Task: estimate the HSE06+D3 result for tellurium dioxide in P4₂/mbc (remark: doubtful: two programs disagree under rev-vdW-DF2).
Answer: computed E_g^dir 4.801 eV
Experiment gives TeO2 (alpha-TeO2 (paratellurite), P41212) a smallest direct gap of 3.79 eV (powder, diffuse reflectance spectroscopy).

Task: estimate the GGA-PBEsol result for BaAg₂MnS₄ in I222 ([001], [100] shear strain component = +2.25%).
Answer: magnetic moment per atom 0.39 Bohr magnetons per atom

Task: estimate the r²SCAN result for TiMnFe₂Ir₂Al₂ in Fmm2 (remark: doubtful: it includes the strain energy of another functional's geometry).
Answer: E_rel (reference: P4̄m2 ordering, 100% unlike pairs) 24.16 meV per atom

Q: What does PET-OMat-S (machine-learned potential) give for ZrFeZn5 in P4/mmm?
A: The modulus of rigidity (Hill average) is 35.59 GPa, the VRH-averaged elastic modulus E is 94.13 GPa, the elastic constant C11 is 145.6 GPa, the elastic constant C12 is 35.94 GPa, the elastic constant C13 is 79.72 GPa and the elastic constant C33 is 115.6 GPa.

Q: What does vdW-DF give for LuInSe₂ in R3m?
A: The m_h* (harmonic average over directions) is 0.231 m₀.

Q: What does r²SCAN give for TaCu2 in Immm?
A: The computed electronic band gap is 0.00 eV.

Q: What does HSE06+D3 give for paraelectric thiourea (CH₄N₂S)?
A: The computed electronic band gap is 4.61 eV.

Q: What does r²SCAN+rVV10 give for HfZrSnO₆ in P3m1 (remark: doubtful: it includes the strain energy of another functional's geometry)?
A: The E_form is -3.16 eV atom⁻¹.

Q: What does r²SCAN+D3(BJ) give for C₄H₁₀F₄GeS₂ in P2₁/c (under 3 GPa) (remark: without LO-TO splitting)?
A: The highest Γ-point phonon frequency is 3212 1/cm.

Q: What does GAM give for Cs₂CuAuCl₆ in I4/mmm (remark: without LO-TO splitting)?
A: The highest Γ-point phonon frequency is 344 1/cm.

Q: What does SCAN+rVV10 give for cubic calcium fluoride (+1.5% equibiaxial strain in (110))?
A: The cell volume per atom is 13.5 Å^3/atom.
In the lab, unstrained CaF2 (Fm-3m) shows a volume of 13.59 Å³/atom (diffraction).

Q: What does PET-MAD-S 1.6 (machine-learned potential) give for Cu₂CdSnS₂Se₂ in Fmm2?
A: The cell volume per atom is 22.8 Å^3/atom.